First-principles data

Ge2Sn (space group P3m1)
functional: r2SCAN
density of states within about 0.2 eV of the Fermi level: 0.038 states/eV per atom

beta-NaFeO2-type ZnGeN2
functional: HSE06@PBE
theoretical band gap: 3.00 eV
observed: band gap = 3.4 eV (direct)

TaIrTe4, nanosheet
functional: PET-OMat-S (machine-learned potential)
energy of formation: -0.37 eV/atom

Cu2NiSn (space group F-43m)
functional: WC
theoretical band gap: 0.00 eV

ordered Si0.5Ge2.5P4 (space group Pm), under an applied pressure of 3 GPa
functional: HSE06
theoretical band gap: 0.36 eV

CsPbF3 (space group I4/mcm)
functional: PBE
volume: 23.1 Å³/atom
observed: CsPbF3 (Pm-3m): volume = 21.77 Å³/atom (diffraction)

Al4AsSb3 (space group P-43m)
functional: r2SCAN
remark: without LO-TO splitting
top optical phonon: 357 cm-1

Sn4Ge4SeTe7 (space group Cm)
functional: r2SCAN
lattice constant a: 30.08 Å
lattice constant b: 4.308 Å
lattice constant c: 7.505 Å
density: 5.955 g/cm³
mean distance to the nearest neighbour: 2.835 Å
β of the conventional cell: 94.76 °